We ran DFT-PBEsol on Al5P2As3 in I-4m2 (uniaxially strained by +2% along [100]) and found that its unit cell dimension c is 27.67 angstrom, its D_calc is 3.168 g/cm3, its mean nearest-neighbour distance is 2.416 angstrom, its shortest center-to-vertex distance in the P coordination polyhedron is 2.389 angstrom, its longest P–X distance (X = first-shell neighbor) is 2.405 angstrom and its average strain perpendicular to the loading direction is -0.532 %. We ran DFT-PBE on phase III potassium nitrate (remark: doubtful) and found that its unit cell dimension c is 9.427 angstrom. In the lab, it shows a = 5.47, c = 8.992 Å (298 K, diffraction). We ran DFT-PBEsol on Mg5Zn2O7 in R-3m (+1.5% uniaxial strain along [11-20]) and found that its unit cell dimension c is 51.01 angstrom, its D_calc is 4.534 g/cm3, its mean nearest-neighbour distance is 2.097 angstrom, its shortest center-to-vertex distance in the Mg coordination polyhedron is 2.088 angstrom, its longest Mg–X distance (X = first-shell neighbor) is 2.128 angstrom and its average strain perpendicular to the loading direction is -0.334 %. We ran DFT-PBEsol on K5NaSe3 in P-62m (remark: doubtful) and found that its unit cell dimension c is 4.691 angstrom.